Calculated properties

compound & space group & case & method & remark & top zone-centre optical mode [1/cm] & experiment \\
\hline
GeSiC2 & P-6m2 & +0.75% biaxial strain in the (0001) plane & PBE+D3(BJ) & without LO-TO splitting & 893 & - \\
2H-GaSb & - & +1.2% uniaxial strain along [11-20] & PBE+D3 & without LO-TO splitting & 228 & unstrained GaSb (zinc blende, F-43m): highest zone-centre phonon = 225.6 cm⁻¹ (Raman scattering) \\
hexagonal Sn$_3$Al & No. 187 & - & SevenNet-l3i5 (machine-learned potential) & doubtful: it relaxed to a cell whose proportions differ from the given one's by over 8%; without LO-TO splitting & 154 & - \\
cubic BaSrMgReO$_6$ & No. 216 & - & PET-OMat-S (machine-learned potential) & without LO-TO splitting & 784 & - \\
Al3P2As & P3m1 & +2.25% biaxial strain in the (10-10) plane & PET-MAD-S 1.6 (machine-learned potential) & without LO-TO splitting & 421 & - \\
gamma-SnF$_2$ & No. 92 & +2% biaxial strain in the (001) plane & PBEsol & without LO-TO splitting & 412 & - \\
cubic LiSrTiH$_6$ & No. 216 & - & PET-OMat-S (machine-learned potential) & without LO-TO splitting & 1531 & - \\
rhombohedral Al$_2$PAs & No. 160 & - & PET-OMat-S+D3(BJ) (machine-learned potential) & without LO-TO splitting & 425 & - \\
monoclinic SnGeTe$_2$ & No. 6 & - & PET-OMat-S (machine-learned potential) & without LO-TO splitting & 141 & - \\
InGa3AlNAs4 & Cm & - & MACE-MPA-0 (machine-learned potential) & without LO-TO splitting & 466 & - \\
hexagonal SrHfZn$_6$Ge$_3$ & No. 174 & - & PET-OMat-S (machine-learned potential) & without LO-TO splitting & 211 & - \\
tetragonal Pb$_3$Sn$_2$O$_7$ & No. 139 & - & SevenNet-l3i5 (machine-learned potential) & without LO-TO splitting & 645 & - \\